We ran PET-MAD-S 1.6 (machine-learned potential) on HgZn3S2Te2 (P3m1) and found that its enthalpy of formation is -0.57 eV per atom.
When yttrium monoaluminate (YAlO3) (No. 155) is calculated with r2SCAN+rVV10 (remark: doubtful: it includes the strain energy of another functional's geometry), the enthalpy of formation is -3.49 eV per atom. When YAlO3 (perovskite, Pnma) is measured, the formation enthalpy is -1813.4 kJ/mol (298 K).
When SnSi2CGe2 (No. 44) is calculated with DFT-r2SCAN (remark: doubtful: it includes the strain energy of another functional's geometry), the enthalpy of formation is 0.37 eV per atom.
When Ga4AsSb2P (No. 6) is calculated with DFT-PBE, the enthalpy of formation is -0.21 eV per atom.
When yttrium orthotantalate (YTaO4) (No. 119) is calculated with DFT-PBE (remark: doubtful: it includes the strain energy of another functional's geometry), the enthalpy of formation is -3.18 eV per atom. In experiments on YTaO4 (M' monoclinic, P2/c), the formation enthalpy is -2067 kJ/mol (powder, 298 K, oxide melt solution calorimetry with literature oxide enthalpies).
We ran DFT (LDA) on monoclinic ZrO2 (P21/c) and found that its enthalpy of formation is -3.95 eV per atom. Experiment gives it a formation enthalpy of -258.2 kcal/mol, or -3.732 eV/atom (baddeleyite).
When beta-carborundum is calculated with DFT-PBEsol (remark: doubtful: it includes the strain energy of another functional's geometry), the enthalpy of formation is -0.27 eV per atom. Experiment gives it a formation enthalpy of -62.7 kJ/mol (3C, 298 K).
When Ga7AlP3As5 (No. 8) is calculated with r2SCAN+D3(BJ) (remark: doubtful: it includes the strain energy of another functional's geometry), the enthalpy of formation is -0.48 eV per atom.
We ran PBE+D3(BJ) on 3R-MoSSe and found that its enthalpy of formation is -0.85 eV per atom.
We ran MACE-MPA-0 (machine-learned potential) on LaLuO3 (P-3m1) and found that its enthalpy of formation is -3.61 eV per atom.
When Hg3PAs (No. 187) is calculated with DFT-PBEsol, the enthalpy of formation is 0.24 eV per atom.
When ordered MgS0.625Se0.375 (No. 156) is calculated with vdW-DF-cx (remark: doubtful: it includes the strain energy of another functional's geometry), the enthalpy of formation is -1.45 eV per atom.
When ordered Hf0.25Ti0.75S2 (No. 8) is calculated with r2SCAN+D3(BJ) (remark: doubtful: it includes the strain energy of another functional's geometry), the enthalpy of formation is -1.50 eV per atom.
We ran DFT-PBEsol on Sr2PbSnO6 (P4/mmm) and found that its enthalpy of formation is -1.99 eV per atom.
When ScIn2P2Bi (No. 187) is calculated with MACE-MPA-0 (machine-learned potential) (remark: doubtful: it includes the strain energy of another functional's geometry), the enthalpy of formation is 0.03 eV per atom.
We ran PBE+D3 on ordered AlTe0.5Se0.5 (No. 160) and found that its enthalpy of formation is -0.53 eV per atom.